DFT results

Compound	Symmetry	Case	Functional	Remark	Result	experiment
TiWAlC	No. 186	-	MACE-MPA-0 (machine-learned potential)	without LO-TO splitting	top zone-centre optical mode 621 cm-1	-
Ni3Si	Pm-3m	at 1.5 GPa	PBEsol	doubtful	ρ(300 K) 35 μΩ·cm	Ni3Si (Pm-3m) at ambient pressure: resistivity = 80 μΩ cm (295 K, lower end of the range 80–90 quoted in a review's table)
3C-SiC	No. 216	-2% uniaxial strain along [110]	PBEsol	-	calculated E<sub>gap</sub> 1.0 eV	unstrained SiC (cubic, F-43m): band gap = 2.39 eV (300 K)
HfZn<sub>3</sub>	No. 225	-	PBEsol	without LO-TO splitting	top zone-centre optical mode 188 cm-1	-
infinite-layer CaCuO<sub>2</sub>	-	-	PBEsol	-	ρ(300 K) 6 μΩ·cm	-
LiPbF3	Pm-3m	on the lattice of LiBaF3	LDA	-	calculated minimum direct band gap 3.669 eV	-
CsSnAs	No. 186	-	PBEsol	-	conduction-band effective mass 0.37 m0	-
LuNi<sub>2</sub>B<sub>2</sub>C	No. 139	-	PBEsol	-	crystallographic density D<sub>x</sub> 8.782 g/cm³; mean nearest-neighbour distance 1.834 Å; lattice constant a 3.431 Å; unit-cell edge length c 10.47 Å; average Lu-site bond length (4 nearest neighbors) 2.426 Å	a = 3.472 Å (298 K)
Ta2Mo2CN	I-4m2	-	PBEsol	-	bulk elastic modulus 283 GPa	-
Rb4Br3Cl	Pm-3m	-	PBEsol	-	cell volume per atom 39 Å^3/atom	-
ScAlN<sub>2</sub>	No. 160	+1% uniaxial strain along [1-100]	PBEsol	doubtful	conduction-band effective mass 1.62 m0	-
K<sub>2</sub>Te	No. 225	-	PBE	-	conduction-band effective mass 0.30 m0	-